GGA-PBEsol gives Al4AsSb3 in P3m1 (+3% uniaxial strain along [0001]) (remark: without LO-TO splitting) an ω_max(Γ) of 339 cm^-1.

r²SCAN predicts that Zn₄O₃S in I4̄2m (pressure: 8 GPa) (remark: without LO-TO splitting) has an ω_max(Γ) of 547 cm^-1.

GGA-PBEsol predicts that TiPtCu₄ in F4̄3m (under +3% shear between [110] and [001]) (remark: without LO-TO splitting) has an ω_max(Γ) of 395 cm^-1.

rVV10 predicts that Se in C2/m (pressure: 2 GPa) (remark: without LO-TO splitting) has an ω_max(Γ) of 187 cm^-1. Experiment gives Se (trigonal, P3121) at ambient pressure a highest zone-centre phonon of 233 cm⁻¹ (vibrational spectroscopy).